Calculated properties

Sr$_{2}$SI$_{2}$ in Ibam, No. 72 by LDA => calculated smallest direct gap 2.863 eV
GeC$_{2}$O$_{6}$ in C222, No. 21 by HSEsol => calculated smallest direct gap 5.798 eV
CaSSe$_{4}$ in Pmn2$_{1}$, No. 31 by PBE0 => calculated smallest direct gap 1.891 eV
Ca2PbSnF8 in P4mm by GLLB-SC => calculated smallest direct gap 5.542 eV
Li4TeO5 in P-1 by PBEsol => calculated smallest direct gap 3.040 eV
NaKGeF$_{6}$ in F$\bar{4}$3m, No. 216 by HSE06@PBE => calculated smallest direct gap 8.365 eV
antifluorite disodium selenide, ε$_{biax}$ = +2% in the (110) plane, all other strains zero by GW (G₀W₀@PBE) => calculated smallest direct gap 3.367 eV
In4Se3S in R3m by HSE06 => calculated smallest direct gap 0.742 eV
zinc-blende BP in F-43m by GW (G₀W₀@PBE) => calculated smallest direct gap 4.290 eV [observed: BP (F-43m): smallest direct gap = 4.25 eV (film, photo- and electroreflectance)]
WAs$_{2}$O$_{7}$ in P2$_{1}$/c, No. 14, +0.8% isotropic strain within the (010) plane by HSE06@PBE => calculated smallest direct gap 4.237 eV
Al4TeSe2S in P3m1 by LDA => calculated smallest direct gap 1.093 eV
LiNbO3-type zinc tin trioxide by PBE0@PBE => calculated smallest direct gap 3.807 eV [observed: band gap = 3.4 eV]
disodium telluride in Fm$\bar{3}$m, No. 225, [111] axis strained by +2.4%, remaining dimensions unchanged by GW (G₀W₀@PBE) => calculated smallest direct gap 3.256 eV
ordered In$_{0.5}$Ga$_{0.5}$P in P3m1, No. 156, +1.6% isotropic strain within the (0001) plane by HSE06@PBE => calculated smallest direct gap 1.225 eV [observed: unstrained In0.5Ga0.5P (alloy, F-43m): band gap = 1.9 eV (295 K)]
Ba$_{3}$SrTa$_{2}$O$_{9}$ in P$\bar{3}$m1, No. 164, -1.6% isotropic strain within the (11$\bar{2}$0) plane by HSEsol => calculated smallest direct gap 4.990 eV
tetragonal zirconium oxide by GW (G₀W₀@PBE) => calculated smallest direct gap 5.627 eV [observed: ZrO2 (tetragonal, P42/nmc): smallest direct gap = 5.87 eV (film, nanostructure, 5 nm layers in Al2O3 nanolaminate, Al2O3 absorption subtracted, optical transmission and reflection)]
RbSr$_{2}$AsI$_{2}$ in P$\bar{6}$m2, No. 187 by GW (G₀W₀@PBE) => calculated smallest direct gap 1.588 eV
HfGe2SiO8 in C2/m by HSE06 => calculated smallest direct gap 4.366 eV
Al2PSb in P-4m2 by PBE0 => calculated smallest direct gap 1.898 eV
rock salt magnesium monosulfide in Fm$\bar{3}$m, No. 225, -1% isotropic strain within the (001) plane by GLLB-SC => calculated smallest direct gap 6.386 eV
NaLaHf$_{2}$O$_{6}$ in Amm2, No. 38 by HSE06@PBE => calculated smallest direct gap 5.940 eV
ordered In$_{0.5}$Al$_{0.5}$N in P4/mmm, No. 123 by PBE => calculated smallest direct gap 2.390 eV [observed: In0.5Al0.5N (alloy, wurtzite, P63mc): optical gap = 2.56 eV (film, sputtered on sapphire, degenerate n-type 10^20-10^21 cm-3, Burstein-Moss shifted)]
hexagonal lanthanum(III) oxide, +3% isotropic strain within the (0001) plane by GW (G₀W₀@PBE) => calculated smallest direct gap 5.219 eV [observed: La2O3 (C-form, Ia-3): optical gap = 5.6 eV (film, onset of strong absorption, UV absorption edge)]
Cd5HgS5Se in P3m1 by HSE06@PBE => calculated smallest direct gap 1.354 eV